Calculated properties

Experimentally, Na2 O6 Si2 Zn1 (Fdd2) has a volume of 12.87 Å³/atom (diffraction). With r2SCAN meta-GGA, we obtain for Na2 O6 Si2 Zn1 (space group Fdd2) a volume per atom of 12.8 Å³ per atom.
Calculations on indium aluminum selenide (InAlSe2) (space group I4/mcm) with r2SCAN+rVV10 yield a volume per atom of 25.3 Å³ per atom.
Calculations on O31 S1 Sn16 (space group Cm) (spin-paired calculation) with r2SCANh yield a density of 6.87 g/cm^3.
With r2SCAN meta-GGA, we obtain for the (011) surface of La11InGa20O48 (space group F222) a γ_surf of 1.23 J/m².
Calculations on C1 Cu8 S12 Si3 (space group P1) with B3LYP yield a net magnetic moment μ of 0.00 μ_B/atom.
Calculations on ScAu2In (space group Fm-3m) with DFT (PBEsol) yield a B0 of 121 GPa.
With the study of a defect (r2SCAN+rVV10, against HSE06's band edges), we obtain for a cobalt interstitial defect in S3 Sb16 Se21 (space group P-1) a mid-gap defect formation energy in the most favourable chemical-potential limit of 1.26 eV and an interstitial E_f at EF = Eg/2 (elemental chemical potential) of 0.60 eV.
Calculations on a neutral nitrogen monovacancy in yttrium tantalum nitride (YTa2N4) (space group Cmcm) with DFT (PBEsol) yield a vacancy formation energy of the most electronegative element of 2.98 eV and a net moment change per monovacancy (ΔM_vac) of 0.00 Bohr magnetons.
With r2SCAN meta-GGA, we obtain for a (0 0 1)-oriented surface of lutetium cobalt aluminum germanide (Lu2CoAl4Ge2) (space group I4/mmm) (spin-paired calculation) a γ_surf of 1.09 J/m².
With r2SCAN meta-GGA, we obtain for AgNpO4 (space group P21/c) a net magnetic moment μ of 0.00 μ_B/atom.
With r2SCAN meta-GGA, we obtain for BaCaO2 (space group R-3m) a modulus of rigidity (G) of 49 GPa and a Young's modulus of 125 GPa.
Calculations on Ag2 Ge1 K2 S4 (space group Fddd) with r2SCAN+rVV10 yield a density of 3.78 g/cm^3, an energy relative to competing phases of -12 meV/atom and an atomisation energy per atom of 3.52 eV per atom.
Calculations on the (211) surface of WIr7 (space group Fm-3m) with r2SCAN meta-GGA yield a γ_surf of 3.11 J/m².
With r2SCAN meta-GGA, we obtain for a (10-10)-oriented surface of Mg2Zn7 intermetallic (space group R-3m) a WF of 4.17 eV.
With DFT (PBEsol), we obtain for Cd8Si8Sb15Te (space group C2) a formation energy from the elements of 0.10 eV per atom.
Calculations on niobium vanadium carbide (Nb2VC2) (space group R-3m) (spin-paired calculation) with r2SCAN meta-GGA yield a volume per atom of 12.0 Å³ per atom.